Ba<sub>9</sub>Pd (#71) was studied in r2SCAN meta-GGA, where its net moment equals 0.09 μB/atom.
Within r2SCAN meta-GGA, SmAsTe (#62) is found to have an energy to give off solid Te of 0.61 eV per atom.
Within r2SCAN meta-GGA, PON (#119) is found to have an energy of formation of -1.26 eV/atom. Experimentally, PON (alloy, I-42d) has a formation enthalpy of -371.7 kJ/mol, or -1.284 eV/atom (298 K, high-temperature solution calorimetry in sodium molybdate melt).
Within DFT (PBE), Li<sub>2</sub>BaPd (#129) is found to have a volume of 27.5 Å³/atom.
Within r2SCAN+rVV10, CdVO<sub>3</sub> (#62) (remark: the magnetic order is undecided) is found to have a net moment of 0.20 μB/atom. Experiment gives CdVO3 (Pnma) a net moment of 0.2 μB/atom (roughly, at 2 K, by SQUID magnetometry, on a polycrystal).
NiPtAl<sub>4</sub> (#141) was studied in r2SCAN meta-GGA, where its density equals 6.24 g/cm³, its energy above competing phases equals 55 meV/atom, its cohesive energy equals 4.82 eV/atom and its states at Fermi level equals 0.38 per eV per atom.
Within r2SCAN meta-GGA, AlV<sub>2</sub>S<sub>4</sub> (#109) is found to have a density of 3.37 g/cm³ and a cohesive energy of 4.82 eV/atom.
Within HSE06 hybrid DFT, scheelite-type CaMoO<sub>4</sub> is found to have a calculated least direct gap of 4.88 eV. Experimentally, it has a band gap of 3.87 eV (powder, optical band gap).
Within r2SCAN meta-GGA, Be(OH)<sub>2</sub> (#19) is found to have a net moment of 0.00 μB/atom.
Within r2SCAN+rVV10, ThSiAs (#129) is found to have a volume of 23.3 Å³/atom.
MnBr<sub>2</sub> (#63) was studied in r2SCAN+U+rVV10, where its energy of formation equals -1.18 eV/atom. Measurements on MnBr2 (P-3m1) find a formation enthalpy of -92 kcal/mol, or -1.33 eV/atom (298 K, from Mn(s) and liquid Br2, evaluated from literature data).
Within r2SCAN meta-GGA, Ac<sub>2</sub>MnMoO<sub>6</sub> (#14) is found to have a largest atomic moment of 4.07 μB, a magnetisation of 0.26 T and a lead of parallel spins over the best other order of -56 meV per magnetic atom.
RbSnIBr<sub>2</sub> (#127) was studied in HSE06 hybrid DFT, where its calculated band gap equals 0.85 eV.
Within r2SCAN meta-GGA, CeWFeB6 (Imm2) (no spin) is found to have a density of 8.48 g/cm³, a cohesive energy of 6.46 eV/atom and a states at Fermi level of 0.273 per eV per atom.
ordered GeTe<sub>0.75</sub>Se<sub>0.25</sub> (#160) was studied in HSE06 hybrid DFT, where its calculated band gap equals 0.48 eV.
Within HSE06 hybrid DFT, Ba<sub>3</sub>Cu<sub>2</sub>S<sub>2</sub>F<sub>4</sub> (#65) is found to have a calculated least direct gap of 2.38 eV.
Within r2SCAN meta-GGA, BaZnSn (P-6m2) is found to have a density of 5.61 g/cm³, a cohesive energy of 2.88 eV/atom and a states at Fermi level of 0.29 per eV per atom.
Within r2SCAN+rVV10, Pb<sub>2</sub>ZnWO<sub>6</sub> (#146) is found to have a volume of 12.8 Å³/atom.
Within HSE06 hybrid DFT, Ba<sub>3</sub>ZrSe<sub>5</sub> (#193) is found to have a calculated band gap of 0.00 eV.
Within the RPA on formation and cohesion (on PBEsol's orbitals), Nb5Si3 (I4/mcm) is found to have a formation energy by the RPA of -0.67 eV per atom. As measured, Nb5Si3 (I4/mcm) has a formation enthalpy of -516.8 kJ/mol (powder, 298 K, direct synthesis calorimetry).
Ba<sub>2</sub>ZnAs<sub>2</sub> (#72) was studied in r2SCAN+rVV10, where its net moment equals 0.00 μB/atom.
LiCa<sub>4</sub>As<sub>2</sub>Te (#140) was studied in DFT (PBE), where its density equals 3.33 g/cm³, its energy above competing phases equals 125 meV/atom, its cohesive energy equals 3.26 eV/atom and its states at Fermi level equals 0.08 per eV per atom.
Within r2SCAN+U, Cu2Mn3F10 (P-1) is found to have a density of 4.54 g/cm³.
Within r2SCAN+rVV10, harmonic, ThMn<sub>4</sub>P<sub>2</sub> (#136) (element: Mn) is found to have a lowest optical phonon at Γ (negative if imaginary) by r2SCAN of 97 cm⁻¹, a highest phonon at Γ without the LO shift by r2SCAN of 342 cm⁻¹, a lowest phonon among the waves that double the cell (negative if imaginary) by r2SCAN of 65 cm⁻¹, a most imaginary phonon (negative, or 0 if there is none) by r2SCAN of 0 cm⁻¹, a top of the phonon spectrum by r2SCAN of 349 cm⁻¹ and a mean phonon frequency by r2SCAN of 200 cm⁻¹.
Within a test of r2SCAN+U's magnetic order (no splitting calculated), CaMnO(AsO4) (C2/c) is found to have a mean altermagnetic splitting in HSE06 of 0.000 eV.
Tl<sub>7</sub>Fe<sub>2</sub>F<sub>11</sub> (#1) was studied in the learned potential PET-OMATPES, at its own relaxed structure and not DFT's, where its volume in a learned potential, at its own relaxed structure equals 18.30 Å³ per atom, its formation energy in a learned potential, at its own relaxed structures equals -2.023 eV per atom and its energy above rivals in a learned potential, at its own relaxed structures equals 35 meV per atom.
KAu<sub>2</sub>Bi (#129) was studied in r2SCAN+rVV10, where its density equals 9.49 g/cm³ and its cohesive energy equals 2.97 eV/atom.
Within r2SCAN meta-GGA, Nb<sub>2</sub>NiB<sub>2</sub>H (#127) is found to have a bulk modulus of 262 GPa.
LiIn2SbO6 (Pmn21) was studied in HSE06 hybrid DFT, where its calculated band gap equals 3.57 eV.
CoFe2O4 (P4122) was studied in r2SCAN+U, where its density equals 5.26 g/cm³ and its energy above competing phases equals -34 meV/atom. Measurements on CoFe2O4 (spinel, Fd-3m) find a density of 5.29 g/cm³ (X-ray density).
Within r2SCAN meta-GGA, ScVCrH<sub>7</sub> (#63) is found to have a net moment of 0.00 μB/atom.
Li<sub>5</sub>Ni<sub>2</sub>F<sub>12</sub> (#149) was studied in r2SCAN+U, where its volume equals 9.4 Å³/atom.